GGA-PBEsol predicts that Ga₂Li₂SSe₃ [#8] (biaxially strained by +1% in the (001) plane) has a first-shell Ga bond distance (max.) of 2.542 Å and a strain along the (001) plane normal of -0.966 %.
PBE+D3(BJ) predicts that CdCsF₂I [#47] (biaxially strained by +0.5% in the (001) plane) has a harmonic mean of the directional hole effective masses of 0.699 m_e, a strain energy per atom of 0.263 meV atom⁻¹ and a ⟨σ_∥⟩ (tension positive) of 0.314 GPa.
GGA-PBEsol gives an isolated sheet of C (under an in-plane biaxial strain of -0.8%) a lowest optical phonon frequency at Γ (imaginary shown as negative) of 876.3 cm^-1.
PBE+D3(BJ) predicts that ordered GaSe₀.₇₅S₀.₂₅ [#156] (biaxially strained by -1% in the (0001) plane) has an electron band mass of 0.14 m_e.
GGA-PBE gives O₄SiTi [#65] (biaxially strained by -1.5% in the (010) plane) a volume of 9.1 Å3/atom.
SevenNet-0 (machine-learned potential) gives As₂Ga₂In₃P₃ [#44] (biaxially strained by +0.75% in the (010) plane) a strain energy per atom of 0.878 meV atom⁻¹ and a ⟨σ_∥⟩ (tension positive) of 0.742 GPa.
PBE0@PBE gives GeO₆Si₂ [#21] (+2% [100] uniaxial strain, lateral dimensions fixed) a computed direct band gap of 7.309 eV.
PET-OMAD-S (machine-learned potential) gives Ba₂CaNb₃O₉ [#65] (uniaxial strain ε = -2% along [100]) a volume of 13.2 Å3/atom.
r²SCAN predicts that ordered Hf₀.₇₅Ti₀.₂₅N [#65] (+2% biaxial strain parallel to (100), zero out-of-plane strain) has a computed band gap of 0.00 eV.
GGA-PBE predicts that NaTl [#141] has a volume of 27.9 Å3/atom. Measurements on NaTl (Fd-3m) find a volume of 25.97 Å³/atom (diffraction).
PET-OMat-S (machine-learned potential) gives Fe2PdPtNi4 [Pmm2] a compression modulus of 129 GPa.
SevenNet-0 (machine-learned potential) gives AlInO₃ [#155] (uniaxial strain ε = +2.25% along [0001]) a strain energy per atom of 3.540 meV atom⁻¹ and a uniaxial normal stress (compression negative) of 4.653 GPa.
r²SCAN gives As₃Ga₃InSb [#8] a computed band gap of 0.34 eV.
PET-OMat-S (machine-learned potential) predicts that Al₆CuMoRu [#107] has a compression modulus of 104 GPa.
GGA-PBEsol gives CsKI2 [R-3m] (at 2 GPa) a C33 of 25.26 GPa, a C44 of 16.33 GPa, a Poisson's ratio (Voigt–Reuss–Hill average) of 0.360, an aggregate compressional wave velocity V_P of 2.643 km s⁻¹, a shear sound speed (polycrystalline) of 1.235 km s⁻¹ and a Debye temperature (elastic) of 118.1 K.
PET-OMat-S (machine-learned potential) gives hexagonal InGaO3 [P63/mmc] (-4.5% biaxial strain in the (11-20) plane) a volume of 11.5 Å3/atom. Measurements on unstrained InGaO3 (P63/mmc) find a volume of 11.42 Å³/atom (diffraction).
GGA-PBE gives Ba₃O₉Sn₂Zr [#65] a volume of 14.9 Å3/atom.
GGA-PBEsol predicts that CuS₂Sc [#156] (uniaxial strain ε = -0.8% along [0001]) has a lowest optical phonon frequency at Γ (imaginary shown as negative) of 109.5 cm^-1, a ⟨ε_∞⟩ of 11.01 and a static refractive index n(0) averaged over directions of 3.317.
SevenNet-0 (machine-learned potential) predicts that CdMg₃O₈Zn₄ [#6] has a G_VRH of 39.07 GPa, a Hill-averaged Young's modulus of 105.7 GPa, a Poisson's ratio (Voigt–Reuss–Hill average) of 0.353, an aggregate compressional wave velocity V_P of 6.087 km s⁻¹, a shear sound speed (polycrystalline) of 2.902 km s⁻¹ and a Debye temperature (elastic) of 414.8 K.
rev-vdW-DF2 gives AsBGaN [#156] a volume of 14.4 Å3/atom.
GGA-PBE gives AlNiO₆Sm₂ [#123] (at 4.5 GPa) an a-axis lattice constant of 3.754 Å, a c of 7.435 Å, a theoretical density of 7.645 g/cm^3, a mean nearest-neighbour (NN) spacing of 2.018 Å and an average distance from the Ni site to its 6 nearest neighbors of 1.868 Å.
GW (G0W0@PBE) predicts that orthorhombic GeSe (uniaxial strain ε = +0.75% along [001]) has a computed direct band gap of 1.169 eV. Measurements on unstrained GeSe (orthorhombic layered, Pnma) find a smallest direct gap of 1.21 eV (300 K, photoreflectance).
PBE+D3(BJ) predicts that Cs₅F₆Rb [#164] has a computed direct band gap of 5.664 eV.
GGA-PBEsol predicts that Al₄CuRh [#97] (uniaxial strain ε = +1% along [001]) has an a-axis lattice constant of 5.982 Å, a c of 5.040 Å, a theoretical density of 5.051 g/cm^3, a mean nearest-neighbour (NN) spacing of 2.550 Å, a minimum first-shell distance around Al of 2.566 Å and a first-shell Al bond distance (max.) of 3.199 Å.
LDA predicts that SnMoS4 [P2/m] (remark: doubtful: it includes the strain energy of another functional's geometry) has an E_f of -0.56 eV atom⁻¹.
PET-OMat-S (machine-learned potential) gives SrCd2Sb2 [P-3m1] (+2.25% biaxial strain in the (10-10) plane) a volume of 32.4 Å3/atom. Measurements on unstrained SrCd2Sb2 (P-3m1) find a volume of 30.04 Å³/atom (diffraction).
rev-vdW-DF2 gives MoS₂Se₂W [#6] a harmonic mean of the directional hole effective masses of 0.779 m_e.
GFN1-xTB (tight binding) predicts that Al₂GaP₃ [#44] has a volume of 21.7 Å3/atom.
GGA-PBEsol gives AlGaInO₆Sc [#146] an a-axis lattice constant of 5.161 Å, a c of 13.73 Å, a theoretical density of 5.542 g/cm^3 and a mean nearest-neighbour (NN) spacing of 1.964 Å.
PET-OMat-S (machine-learned potential) predicts that TaGeSi [P3212] has an E_f of -0.32 eV atom⁻¹.
GGA-PBEsol gives InGaPSb [Pm] an average distance from the P site to its 4 nearest neighbors of 2.507 Å.
BLYP predicts that GeNi₂Pd₂Si₃ [#6] (+1% biaxial strain parallel to (001), zero out-of-plane strain) has a computed band gap of 0.00 eV.